PtAl4 (I4/mmm) by r2SCAN meta-GGA => polycrystalline Poisson's ratio ν (Hill average) 0.294, vL (polycrystal) 5.454 km s⁻¹, polycrystalline shear wave velocity 2.946 km s⁻¹, Debye temperature from elastic constants 393.5 K
K2S (Fm-3m) by GGA-PBEsol => polycrystalline Poisson's ratio ν (Hill average) 0.286, vL (polycrystal) 4.257 km s⁻¹, polycrystalline shear wave velocity 2.329 km s⁻¹, Debye temperature from elastic constants 241.1 K
TaV2 Laves phase (Fd-3m) by r2SCAN meta-GGA => polycrystalline Poisson's ratio ν (Hill average) 0.423, vL (polycrystal) 4.900 km s⁻¹, polycrystalline shear wave velocity 1.793 km s⁻¹, Debye temperature from elastic constants 246.0 K; vs measured: Poisson's ratio = 0.375 (300 K, resonant ultrasound spectroscopy), Debye temperature = 295 K (polycrystal, from elastic constants, resonant ultrasound spectroscopy)
rock-salt potassium fluoride by GGA-PBEsol => polycrystalline Poisson's ratio ν (Hill average) 0.271, vL (polycrystal) 4.757 km s⁻¹, polycrystalline shear wave velocity 2.667 km s⁻¹, Debye temperature from elastic constants 332.8 K; vs measured: Poisson's ratio = 0.275 (NaCl structure, polycrystal, 298 K, Voigt-Reuss-Hill average of single-crystal constants, from single-crystal elastic constants), longitudinal speed of sound = 4.641 km/s (298 K), transverse speed of sound = 2.571 km/s (rock salt, 295 K, Hill average of single-crystal constants, ultrasonic pulse), Debye temperature = 336 K (cubic)
antifluorite dipotassium monoxide (Fm-3m) by GGA-PBEsol => polycrystalline Poisson's ratio ν (Hill average) 0.302, vL (polycrystal) 4.522 km s⁻¹, polycrystalline shear wave velocity 2.406 km s⁻¹, Debye temperature from elastic constants 288.7 K
rock-salt strontium monosulfide (Fm-3m) by GGA-PBE => polycrystalline Poisson's ratio ν (Hill average) 0.228, vL (polycrystal) 5.074 km s⁻¹, polycrystalline shear wave velocity 3.013 km s⁻¹, Debye temperature from elastic constants 327.6 K
B1 caesium fluoride by GGA-PBE => polycrystalline Poisson's ratio ν (Hill average) 0.295, vL (polycrystal) 3.003 km s⁻¹, polycrystalline shear wave velocity 1.619 km s⁻¹, Debye temperature from elastic constants 176.5 K; vs measured: Poisson's ratio = 0.323 (NaCl structure, polycrystal, 298 K, Voigt-Reuss-Hill average of single-crystal constants, from single-crystal elastic constants), Debye temperature = 245 K
GaAl2N3 (I4/mmm), -1.5% biaxial strain in the (100) plane by GGA-PBEsol => polycrystalline Poisson's ratio ν (Hill average) 0.198, vL (polycrystal) 10.21 km s⁻¹, polycrystalline shear wave velocity 6.262 km s⁻¹, Debye temperature from elastic constants 1009 K
boron nitride (F-43m) by DFT-LDA => polycrystalline Poisson's ratio ν (Hill average) 0.124, hardness (Vickers, empirical estimate) 60.73 GPa, vL (polycrystal) 16.18 km s⁻¹, polycrystalline shear wave velocity 10.60 km s⁻¹, Debye temperature from elastic constants 1929 K; vs measured: Poisson's ratio = 0.12 (cubic, polycrystal, 298 K), Knoop hardness = 47 GPa (cubic, HK0.1 load), longitudinal speed of sound = 16420 m/s (zinc blende, average calculated from measured elastic moduli), transverse speed of sound = 11200 m/s, or 11.2 km/s (zinc blende, orientational average, inelastic X-ray scattering), Debye temperature = 1700 K (zincblende)
calcium difluoride (Fm-3m) by DFT-LDA => polycrystalline Poisson's ratio ν (Hill average) 0.298, vL (polycrystal) 6.937 km s⁻¹, polycrystalline shear wave velocity 3.720 km s⁻¹, Debye temperature from elastic constants 531.8 K; vs measured: Poisson's ratio = 0.283 (fluorite, 298 K, Hill average of single-crystal constants, pulse ultrasonic), longitudinal speed of sound = 6.674 km/s (fluorite, 295.5 K, Hill average of single-crystal constants, pulse ultrasonic), transverse speed of sound = 3.665 km/s (fluorite, 295.5 K, Hill average of single-crystal constants, pulse ultrasonic), Debye temperature = 508 K (calorimetric, low-temperature heat capacity)
LaPb3 (Pm-3m) by GGA-PBEsol => polycrystalline Poisson's ratio ν (Hill average) 0.311, vL (polycrystal) 2.831 km s⁻¹, polycrystalline shear wave velocity 1.482 km s⁻¹, Debye temperature from elastic constants 160.6 K
PtK2 (Fm-3m) by GGA-PBEsol => polycrystalline Poisson's ratio ν (Hill average) 0.298, vL (polycrystal) 2.513 km s⁻¹, polycrystalline shear wave velocity 1.347 km s⁻¹, Debye temperature from elastic constants 137.0 K
NbRuSb half-Heusler by GGA-PBEsol => polycrystalline Poisson's ratio ν (Hill average) 0.331, vL (polycrystal) 5.542 km s⁻¹, polycrystalline shear wave velocity 2.787 km s⁻¹, Debye temperature from elastic constants 348.0 K
Ti3Sb (Pm-3n) by GGA-PBEsol => polycrystalline Poisson's ratio ν (Hill average) 0.399, vL (polycrystal) 5.097 km s⁻¹, polycrystalline shear wave velocity 2.089 km s⁻¹, Debye temperature from elastic constants 273.2 K; vs measured: Debye temperature = 251 K (polycrystal, calorimetric, T³ term of the low-temperature heat capacity)
beta-caesium chloride by DFT-LDA => polycrystalline Poisson's ratio ν (Hill average) 0.330, vL (polycrystal) 2.836 km s⁻¹, polycrystalline shear wave velocity 1.428 km s⁻¹, Debye temperature from elastic constants 141.7 K; vs measured: CsCl (CsCl structure, Pm-3m): longitudinal speed of sound = 2.839 km/s (polycrystal, derived from elastic constants and density, VRH average); CsCl (CsCl type, Pm-3m): transverse speed of sound = 1.594 km/s (286 K, Hill average from single-crystal constants, ultrasonic pulse); CsCl (Pm-3m): Poisson's ratio = 0.266 (298 K, adiabatic, Hill average of single-crystal elastic constants, ultrasonic), Debye temperature = 175 K (from measurements near half the Debye temperature)
antiperovskite Ca3NSb by GGA-PBEsol => polycrystalline Poisson's ratio ν (Hill average) 0.169, vL (polycrystal) 5.904 km s⁻¹, polycrystalline shear wave velocity 3.728 km s⁻¹, Debye temperature from elastic constants 434.1 K